Simulation summary

## Y3Sc7 (space group C2/m), (010) surface, 9.4 Å film
r2SCAN+rVV10 results
density of states N(E) averaged over approximately EF ± 0.2 eV: 2.439 states/eV per atom

## Zr2N2O(010) (space group C2/m, monoclinic), slab thickness = 6.4 Å
r2SCAN+D3(BJ)-ATM results
ionization energy: 4.45 eV

## WPt3 intermetallic (space group P63/mmc, hexagonal), (10-10)-oriented surface, slab thickness = 9.5 Å
r2SCAN+D3(BJ)+SOC results
density of states N(E) averaged over approximately EF ± 0.2 eV: 0.674 states/eV per atom

## mercury selenide(100) (space group Pmmn, orthorhombic), slab thickness = 8.7 Å
r²SCAN results
remark: doubtful: it includes the strain energy of another functional's geometry
γ_surf: 0.17 J m-2

## niobium selenide Nb3Se4 (space group P63/m, hexagonal), Br incorporated on the Se sublattice (6-fold site), 1 of 24 replaced
r2SCAN+SOC results
remark: doubtful: it includes the strain energy of another functional's geometry
ΔE_sub: 0.90 eV

## delafossite CuScO2 (space group R-3m, rhombohedral), Ta incorporated on the Sc sublattice, 1 of 7 replaced
HSE06 results
remark: doubtful: the moment doesn't fit the electron count, so bands are partly filled on this k-mesh
theoretical largest energy gap near the Fermi level: 2.206 eV
theoretical highest occupied to lowest unoccupied eigenvalue gap: 0.000 eV
total spin magnetic moment of the cell: 1.25 Bohr magnetons
highest spin moment of any atom: 0.833 Bohr magnetons
observed: undoped CuScO2 (3-layer polytype, R-3m): optical gap 3.88 eV (powder, UV-vis absorption spectra)

## Np2NSb(11-20) (space group R-3m, rhombohedral), slab thickness = 10.0 Å
GGA-PBEsol results
γ_surf: 1.27 J m-2

## kusachiite (copper bismuth oxide)
r2SCAN+rVV10 results
remark: not the ground state
highest spin moment of any atom: 0.631 Bohr magnetons
observed: ordered moment 0.93 μB (for Cu, 1.5 K, neutron powder diffraction)

## In8Te2Se3S3 (space group Pm, monoclinic)
r2SCAN+D3(BJ) results
theoretical largest energy gap near the Fermi level: 0.942 eV
theoretical highest occupied to lowest unoccupied eigenvalue gap: 0.942 eV

## yttrium manganese aluminum silicide Y3MnAl3Si2 (space group P-62m, hexagonal), (10-10)-oriented surface, slab thickness = 5.9 Å
GGA-PBEsol results
remark: not the ground state
theoretical bandgap: 0.00 eV

## Mg6InGa5 intermetallic (space group C2/m, monoclinic), (010)-oriented surface, slab thickness = 6.4 Å
r2SCAN+D3(BJ) results
remark: doubtful: it includes the strain energy of another functional's geometry
γ_surf: 0.95 J m-2

## zirconium palladium silicide ZrPd2Si2 (space group Cmc21, orthorhombic), (010)-oriented surface, slab thickness = 11.2 Å
GGA-PBEsol results
γ_surf: 2.06 J m-2

## Ag3CuAl3 intermetallic (space group I4mm, tetragonal), (110)-oriented surface, slab thickness = 10.5 Å
HISS results
remark: doubtful: it includes the strain energy of another functional's geometry
γ_surf: 0.95 J m-2

## potassium plutonium chloride K2PuCl6 (space group C2/m, monoclinic), (110)-oriented surface, slab thickness = 11.7 Å
LDA+U results
total magnetic moment per atom: 0.44 Bohr magnetons per atom

## Ag3Cu4 intermetallic (space group R3, rhombohedral)
GGA-PBEsol results
bulk modulus B0: 140 GPa

## Mo3WS2Se6 (space group Pm, monoclinic)
SCAN+rVV10 results
theoretical largest energy gap near the Fermi level: 1.014 eV
theoretical highest occupied to lowest unoccupied eigenvalue gap: 1.014 eV

## Ni4Hf3Ge2Si2 (space group C2/m, monoclinic), In incorporated on the Si sublattice, 1 of 6 replaced
r²SCAN results
ΔE_sub: 2.16 eV

## LaPt2Al3 (space group P6/mmm)
r2SCAN+SOC results
density of states N(E) averaged over approximately EF ± 0.4 eV: 0.501 states/eV per atom

## Mn3Fe4 (space group C2/m)
HSE06 results
density of states N(E) averaged over approximately EF ± 0.2 eV: 0.421 states/eV per atom
spin polarization near EF: -56.04 %
highest spin moment of any atom: 3.602 Bohr magnetons

## TiTa2Ru5Al2 intermetallic (space group P4/mmm, tetragonal), (101)-oriented surface, slab thickness = 12.1 Å
HISS results
work function φ: 3.93 eV

## InGa5P6 (space group R3), neutral P interstitial, 24-atom cell
r²SCAN results
theoretical largest energy gap near the Fermi level: 0.566 eV
theoretical highest occupied to lowest unoccupied eigenvalue gap: 0.000 eV

## FrMnBr3 (space group P63/mmc), (10-10) surface, 6.6 Å film
r2SCAN+rVV10 results
remark: not the ground state
total magnetic moment per atom: 1.00 Bohr magnetons per atom

## LaYCo2 (space group Amm2), (010) surface, 8.0 Å film
GGA-PBEsol results
density of states N(E) averaged over approximately EF ± 0.2 eV: 0.946 states/eV per atom

## InCl3 (space group C2/m)
r2SCAN+D3(BJ) results
bulk modulus B0: 17 GPa

## barium lead fluoride Ba2PbF6 (space group Immm, orthorhombic), (100)-oriented surface, slab thickness = 8.6 Å
HSE06 results
average nearest-neighbor distance: 2.504 Å
height difference between the highest and lowest nuclei in the film: 6.353 Å
closest atom–atom distance: 2.332 Å

## CsNa2Bi (space group P-3m1), neutral Na vacancy (6-fold site), 32-atom cell
r2SCAN+SOC results
theoretical highest occupied to lowest unoccupied eigenvalue gap: 0.000 eV

## Cu4Sr2GeAs3 (space group P-4m2, tetragonal), neutral As self-interstitial, 30 atoms/cell
HSE06 results
density of states N(E) averaged over approximately EF ± 0.4 eV: 0.264 states/eV per atom

## Ti3W2Zn intermetallic (space group P4/mmm, tetragonal)
HSEsol results
theoretical bandgap: 0.00 eV

## hafnium gallium silicide Hf4GaSi (space group I422, tetragonal)
GGA-PBEsol results
density of states N(E) averaged over approximately EF ± 0.4 eV: 0.763 states/eV per atom
GH: 83.58 GPa
Hill Young's modulus EH: 208.3 GPa
second-order elastic constant C11: 220.1 GPa
second-order elastic constant C12: 87.40 GPa
second-order elastic constant C13: 92.91 GPa

## Sc3RuCo2Ga3 (space group P31m)
PBEsol+DMFT results
maximum PM-phase persistent d-shell moment: 0.287 Bohr magnetons
maximum short-time (τ = 0) d-shell moment: 1.454 Bohr magnetons

## Sc5Co2 intermetallic (space group C2/c, monoclinic), (001)-oriented surface, slab thickness = 15.8 Å
r2SCAN+rVV10 results
remark: doubtful: it includes the strain energy of another functional's geometry
γ_surf: 1.63 J m-2

## ZnMgSi2P4 (space group I-4, tetragonal), Au incorporated on the Mg sublattice, 1 of 5 replaced
r²SCAN results
ΔE_sub: 1.94 eV